Simulation summary

We ran HSE06@PBE on BeSe₂Zn (P3m1, #156) (+4.5% shear strain between [1-100] and [0001]) and found that its theoretical E_g (direct) is 3.306 eV.
When Br₆K₂PbSn (P4/mmm, #123) is calculated with PBE, the theoretical E_g (direct) is 1.039 eV.
When AgSbBr4 (P3m1) is calculated with PBE+D3(BJ), the theoretical E_g (direct) is 1.147 eV.
When ordered Hf₀.₅Ti₀.₅O₂ (I4̄m2, #119) (+2.4% biaxial strain in the (001) plane) is calculated with PBEsol0, the theoretical E_g (direct) is 4.670 eV.
We ran r²SCAN on rock-salt SrTe (Fm-3m) and found that its theoretical E_g (direct) is 2.826 eV. When it is measured, the smallest direct gap is 3.6 eV (optical spectroscopy).
We ran HSE06@PBE on ordered LiTa₀.₅Nb₀.₅O₃ (R3, #146) (+4.5% biaxial strain in the (0001) plane, other dimensions held) and found that its theoretical E_g (direct) is 5.858 eV.
We ran GW (G₀W₀@LDA) on CdZnBr2I2 (Pmm2) and found that its theoretical E_g (direct) is 3.526 eV.
When BiTeCl (bismuth telluride chloride) (P6₃mc, #186) (+4.5% biaxial strain in the (0001) plane) is calculated with r²SCAN+D3(BJ), the theoretical E_g (direct) is 1.172 eV. When BiTeCl (P63mc) is measured, the band gap is 0.77 eV (an absorption edge that doping may raise slightly, at 5 K, by infrared transmission, on thin flakes).
We ran PBE0@PBE on ordered MoS₁.₂₅Se₀.₂₅Te₀.₅ (Cm, #8) and found that its theoretical E_g (direct) is 1.911 eV.
When CSi₉ (Imm2, #44) (+4.5% shear strain between [001] and [010]) is calculated with GFN1-xTB (tight binding) (remark: doubtful: the gap is so narrow that the bands may be crossed or inverted), the theoretical E_g (direct) is 0.140 eV.
We ran GW (G₀W₀@PBE) on Li₂S (lithium sulphide) (P4₂/mnm, #136) and found that its theoretical E_g (direct) is 4.289 eV.
We ran PBEsol on GaS₂SbTe (Imm2, #44) (at 2 GPa) (remark: doubtful: the gap is so narrow that the bands may be crossed or inverted) and found that its theoretical E_g (direct) is 0.115 eV.